[HSE06+D3(BJ)] C11H17NO3 in P1, #1, +1.5% uniaxial strain along [001]: computed lowest direct band-gap energy E_dir = 5.679 eV
[DFT-PBEsol] NiAgIr3 in Cm: enthalpy of formation = 0.22 eV atom⁻¹
[DFT-HSE06] La2Au3Al4Ge in P-4m2, #115, -1% uniaxial strain along [100]: V/N = 20.6 Å^3/atom
[DFT (LDA)] Lu2Ge2O5 in P-3m1, #164, on the lattice of Sc2Ge2O5: electron effective mass m* = 0.55 m₀
[MEAM (force field)] MnNi7 in Fm-3m, #225, at 4 GPa: V/N = 10.9 Å^3/atom
[DFT-PBEsol] Al6PAs5 in R3, #146: V/N = 22.5 Å^3/atom
[DFT-PBEsol] BaAlAsPO8 in P3m1, +3.6% shear strain between [1-100] and [0001]: DOS near EF (about ±0.4 eV) = 0.525 states/eV per atom, ΔE vs. the undeformed cell = 1.526 meV/atom, shear stress σs = 0.997 GPa
[AM05] beta-cristobalite silicon dioxide in Fd-3m, #227: V/N = 17.2 Å^3/atom [experimental value: volume 15.04 Å³/atom (diffraction)]
[HISS] MgNi2Te3 in P6322, #182, -1.6% biaxial strain in the (0001) plane: computed electronic band gap = 0.00 eV
[rMGGAC] rock-salt SrO in Fm-3m: computed electronic band gap = 3.90 eV [experimental value: band gap 5.7 eV]
[DFT-HSE06] Co2WSi3 in P-4m2, #115, +0.8% biaxial strain in the (001) plane: (001) out-of-plane strain = -0.614 %
[PET-MAD-S 1.6+D3(BJ) (machine-learned potential)] chalcopyrite copper aluminum sulfide, +6.75% shear strain between [100] and [001]: ΔE vs. the undeformed cell = 11.60 meV/atom, shear stress σs = 3.152 GPa
[PBEsol+DMFT] Hf3Zr2VN6 in P3m1, #156: computed electronic band gap = 0.00 eV
[PBEsol+DMFT] NbPd2 in Immm, #71: largest paramagnetic-state d-shell local moment at long times = 0.118 μB, largest instantaneous d-shell magnetic moment = 1.759 μB, effective mass enhancement = 1.110
[DFT-PBEsol] Co2Ni9As in P4/mmm, -1.6% biaxial strain in the (001) plane: (001) out-of-plane strain = 1.841 %
[DFT-HSE06] YNbN2 in P63/mmc, #194: computed electronic band gap = 0.36 eV
[DFT-HSE06] Cd5ZnSSe5 in P3m1, #156: computed lowest direct band-gap energy E_dir = 1.567 eV, median photon energy of the optical transitions = 6.002 eV
[DFT-PBEsol] FeCr2Te4 in C2/m: net magnetization = 0.89 μB per atom
[DFT-r2SCAN] Co3NiIn12 in Amm2, at 3 GPa: DOS near EF (about ±0.4 eV) = 0.402 states/eV per atom
[vdW-DF2] ordered In0.4Ga0.6P in Cm, #8 (remark: doubtful: the gap is so narrow that the bands may be inverted): harmonic mean of the directional hole effective masses = 0.056 m₀
[BLYP] anatase (titania), +1.12% shear strain between [001] and [100]: harmonic mean of the directional hole effective masses = 1.521 m₀, ΔE vs. the undeformed cell = 0.341 meV/atom, shear stress σs = 0.536 GPa [experimental value: unstrained TiO2 (anatase, I41/amd): hole mass 0.8 m_e (298 K)]
[GFN1-xTB (tight binding)] BiSe2 in C2/m, -3.6% uniaxial strain along [010], other dimensions held: ΔE vs. the undeformed cell = 10.62 meV/atom, axial stress under uniaxial loading (tensile positive) = -4.225 GPa
[DFT-PBEsol] Sc3NiZn2 in P-3m1, #164, at 6 GPa: DOS near EF (about ±0.2 eV) = 0.669 states/eV per atom
[r²SCAN+D3(BJ)-ATM] Ba2Si3O8 in P21, -1.5% biaxial strain in the (001) plane: V/N = 15.3 Å^3/atom [experimental value: unstrained Ba2Si3O8 (P21): volume 15.67 Å³/atom (diffraction)]